At the r²SCAN level, hafnium monosilicide (HfSi) in Cmcm, No. 63 shows a volume per atom of 16.9 Å3/atom. Experiment gives HfSi (Pnma) a volume of 16.97 Å³/atom (diffraction).